Al4Te3SeAt4 (P1), at 2 GPa by DD-PBE0 -> calculated smallest direct gap 1.904 eV
Bi2S2Se (Immm) by TASK -> calculated band gap 1.60 eV
Sb2S2Se (R-3m) by SevenNet-0+D3(BJ) (machine-learned potential) -> volume 24.2 Å³/atom
Rb3BAs2 (C2/c), +3.6% shear strain between [001] and [010] by HSE -> calculated band gap 2.02 eV
Ca4Cl3FAt4 (I-42m) by r2SCAN+D3(BJ) (remark: doubtful: the cell and its end members may not have kept one structure) -> energy of mixing from CaFAt and CaClAt in the P4/nmm structure 47.06 meV/atom
Sc3Al2N5 (C2/m) by WC -> calculated band gap 0.48 eV
hexagonal MoP by HSE (remark: without LO-TO splitting) -> highest zone-center phonon 423 cm-1 [measured: highest zone-centre phonon = 409 cm⁻¹ (single crystal, Raman at room temperature)]
Ca3WO6 (C2/m), -3% uniaxial strain along [100] by GGA-PBEsol (remark: without LO-TO splitting) -> highest zone-center phonon 817 cm-1 [measured: unstrained Ca3WO6 (P21/c): highest zone-centre phonon = 811 cm⁻¹ (powder, Raman)]
BaCaZnBi2 (Cmc21), +1.5% biaxial strain in the (001) plane by vdW-DF3-opt2 -> volume 33.1 Å³/atom
B2 RhIn, -1.6% biaxial strain in the (110) plane by r²SCAN -> lowest optical phonon at the zone centre (negative if imaginary) 166.9 cm⁻¹
Sc8CoIr (P-1) by HSE -> calculated band gap 0.00 eV
GaAl4P5 (I-4m2) by MACE-MPA-0 (machine-learned potential) -> elastic constant C44 60.43 GPa, Poisson's ratio (Hill average) 0.296, Vickers hardness (empirical estimate) 6.596 GPa, longitudinal speed of sound in a polycrystal 7.524 km/s, transverse speed of sound in a polycrystal 4.050 km/s, elastic Debye temperature 490.0 K
Ba3SrO8 (Imm2) by GGA-PBEsol -> density 4.469 g/cm³, mean distance to the nearest neighbour 1.840 Å, lattice constant a 5.774 Å, lattice constant b 10.19 Å, mean distance from Sr to its 8 nearest neighbours 2.573 Å, mean distance from Ba to its 8 nearest neighbours 2.662 Å
hcp Ag (P63/mmc), +2.25% shear strain between [0001] and [11-20] by HSE -> lowest optical phonon at the zone centre (negative if imaginary) 68.77 cm⁻¹
MgPbF6 (Fm-3m) by MS0 (remark: doubtful) -> hole mass (harmonic mean over directions) 3.053 m_e
Sr2CN2I2 (C2/m) by GLLB-SC -> calculated band gap 6.81 eV
K3BiSe4 (C2/m), on the lattice of Ag3BiSe4 by HSE -> lowest optical phonon at the zone centre (negative if imaginary) -63.77 cm⁻¹
Ru3Zn (P-6m2), -1% biaxial strain in the (10-10) plane by PET-OMat-S (machine-learned potential) (remark: without LO-TO splitting) -> highest zone-center phonon 289 cm-1
RbCdBiF6 (P312) by mBEEF -> calculated smallest direct gap 5.055 eV
Mg2YSi2 (P4/mmm) by PET-OMAD-S (machine-learned potential) -> lowest optical phonon at the zone centre (negative if imaginary) 137.9 cm⁻¹
Al2SiS (I-42d) by LDA -> electron effective mass 0.32 m_e
MgPdTe (F-43m) by GGA-PBEsol -> density 6.781 g/cm³, mean distance to the nearest neighbour 2.739 Å, lattice constant a 6.325 Å, mean distance from the Pd site to its 8 nearest neighbours 2.739 Å
TaV2SiC4 (P3m1) by HSE -> volume 11.6 Å³/atom
Mg3Ga (Pm-3m) by PET-OMAD-S (machine-learned potential) (remark: without LO-TO splitting) -> highest zone-center phonon 267 cm-1